compound & space group & case & theory & remark & result & observed \\
\hline
La$_{4}$Y$_{2}$Sn$_{3}$N$_{2}$ & Imm2 & - & DFT-r2SCAN & - & V/N 28.3 Å³/atom & - \\
silver selenate & Fddd & (001) surface plane, 9.4 Å film & DFT-HSE06 & - & electron affinity 4.83 eV & - \\
Ba2BiTaO6 & R-3 & Ga substituting for Bi, 1 in 4 & DD-RSH-CAM & - & calculated max. energy gap near E$_{F}$ 4.304 eV; calculated HOMO-LUMO gap 4.304 eV & Ba2BiTaO6 (R-3): band gap = 3.2 eV (film, 40 nm, optical absorption) \\
YGaN2 & P3m1 & (11-20) surface, 5.3 Å film & HSEsol & doubtful: it includes the strain energy of another functional's geometry & surface energy per unit area 1.12 J/m2 & - \\
MgIr2O6 & P42/mnm & - & DFT-r2SCAN & - & mean density of states in a window of roughly ±0.4 eV centred on E$_{F}$ 0.482 states/eV per atom & - \\
BaGa$_{3}$Si & I4mm & neutral native barium interstitial, 45-atom cell, from the pure elements & DFT-r2SCAN & doubtful & formation enthalpy 4.02 eV & - \\
La$_{5}$AgIn$_{4}$ & P4/mmm & - & r²SCAN+SOC & doubtful: it includes the strain energy of another functional's geometry & ΔE$_{f}$ -0.57 eV per atom & - \\
ordered In$_{0.6}$Ga$_{0.4}$As$_{0.6}$Sb$_{0.4}$ & Imm2 & (100) surface plane, 8.6 Å film & HISS & - & calculated lowest direct band-gap energy E$_{dir}$ 1.442 eV & - \\
IST & P-3m1 & selenium substitutional on tellurium, 1 in 8 & DFT-HSE06 & - & substitutional energy -0.12 eV & - \\
BeCd$_{4}$SSe$_{4}$ & R3m & (11-20) surface plane, 4.1 Å film & DFT-PBEsol & - & electron affinity 3.76 eV & - \\
Mo$_{3}$VS$_{2}$Se$_{6}$ & Pm & - & rev-vdW-DF2 & - & mean density of states in a window of roughly ±0.4 eV centred on E$_{F}$ 0.322 states/eV per atom & - \\
MgHfPd2 & P63/mmc & Au substituting for Pd, 1 in 16 & DFT-r2SCAN & - & a-axis lattice constant 4.382 Å; unit-cell edge length c 8.510 Å; average nearest-neighbor distance at the 11-coordinate dopant site 2.849 Å; change in average atomic volume 0.503 % & - \\
TaZn3 & P4/mmm & Ga substituting for Zn (next to 4 Ta and 8 Zn), 1 in 24 & DFT-PBEsol & - & mean density of states in a window of roughly ±0.4 eV centred on E$_{F}$ 0.295 states/eV per atom & - \\
Ti2Pd3Te8Se2 & P3m1 & neutral Te-on-Pd antisite (site 3 of 3), 45-atom cell & rVV10 & - & mean density of states in a window of roughly ±0.4 eV centred on E$_{F}$ 0.634 states/eV per atom & - \\
Hf$_{6}$CN$_{5}$ & R-3 & arsenic substitutional on nitrogen (site 1 of 3), 1 in 20 & HISS & - & mean density of states in a window of roughly ±0.4 eV centred on E$_{F}$ 0.157 states/eV per atom & - \\
Ti3Mo2 & - & (0001) film, about 9 Å thick ({111} on the underlying cubic axes), with Nb for the outermost Ti & HSE12s & - & mean density of states in a window of roughly ±0.2 eV centred on E$_{F}$ 1.008 states/eV per atom & - \\
ScPb$_{2}$BiO$_{6}$ & P2$_{1}$/c & tin substitutional on bismuth, 1 in 4 & r²SCAN+rVV10 & - & calculated max. energy gap near E$_{F}$ 1.539 eV; calculated HOMO-LUMO gap 0.000 eV & - \\
Rb2MnI6 & Fm-3m & neutral Rb interstitial, 36-atom cell & HISS & - & calculated max. energy gap near E$_{F}$ 2.874 eV; cell spin magnetic moment 13 μ_B; maximum spin magnetic moment on a single atom 4.321 μ_B & - \\
Sc$_{2}$Au$_{2}$Zn$_{3}$ & - & (100)-oriented slab, about 9 Å thick (on the ordered crystal's own axes), with Pt for the outermost Au & HISS & - & calculated band gap 0.00 eV & - \\
AgAlSTe & I2$_{1}$2$_{1}$2$_{1}$ & - & DFT-r2SCAN & - & hole effective mass (harmonic mean over directions) 0.538 m0 & - \\
Ti$_{5}$Co$_{3}$ & P6$_{3}$/mcm & - & DFT-r2SCAN & - & a-axis lattice constant 7.221 Å; unit-cell edge length c 4.966 Å & - \\
scheelite-type rubidium perrhenate & - & (001) surface plane, 6.5 Å film & DFT-HSE06 & - & mean NN distance 1.927 Å; slab thickness d between the centres of the outermost atoms 5.155 Å; smallest interatomic separation 1.713 Å & - \\
LiYbPb & P-6m2 & (11-20) surface plane, 4.8 Å film & SOGGA & - & E$_{vac}$ − E$_{F}$ 3.35 eV & - \\
PbMnBr4 & P2/m & - & r²SCAN+D3(BJ) & - & V/N 31.0 Å³/atom & - \\